DFT results

formula, symmetry, case, method, remark, result, lab value
MnPt2Ni4, "C2/m, no. 12", -, PET-OMat-S (machine-learned potential), -, bulk modulus 201 GPa, -
LaNi4Si, "Cmmm, no. 65", -, AM05, -, density of states within about 0.2 eV of the Fermi level 0.617 states/eV per atom, -
WAlO4, "Cmmm, no. 65", -, vdW-DF-cx, -, density of states within about 0.2 eV of the Fermi level 0.218 states/eV per atom, -
Co2Sn3, "P-4c2, no. 116", +1% isotropic strain within the (001) plane, GGA-PBEsol, -, strain normal to the (001) plane -0.884 %, -
B5PAs3Sb, "R3m, no. 160", +1% isotropic strain within the (0001) plane, GGA-PBEsol, -, mean electron effective mass 0.33 m_e, -
SrY2S3, "P-3m1, no. 164", "initial space group P-3m1, form 2", rSCAN, doubtful: it includes the strain energy of another functional's geometry, formation energy -2.33 eV/atom, -
CdZn4Se4Te, R3m, -1% biaxial strain in the (0001) plane, HSE, -, calculated band gap 0.63 eV, -
WVTe4, "Cm, no. 8", -, r2SCAN+rVV10, -, volume 24.9 Å³/atom, -
SnSeTe, I212121, -, r²SCAN, -, calculated smallest direct gap 1.359 eV, -
Ba2ZnBi2, "Ibam, no. 72", -, HSE, -, lattice constant a 7.355 Å; lattice constant b 14.46 Å; lattice constant c 7.140 Å; density 6.633 g/cm³; mean distance to the nearest neighbour 3.084 Å; shortest distance from Ba to its first shell of neighbours 3.415 Å, "a = 7.28, b = 14.325, c = 7.089 Å (200 K, diffraction, on the paper's own axes)"
3R-AgGaO2, -, uniaxial strain ∥ [0001]: +0.8%, LAK, -, calculated smallest direct gap 2.200 eV, "unstrained AgGaO2 (β, cristobalite structure, Pna21): band gap 2.18 eV"
Fe4CoPt3B4, Amm2, -, GGA-PBEsol, -, formation energy -0.18 eV/atom, -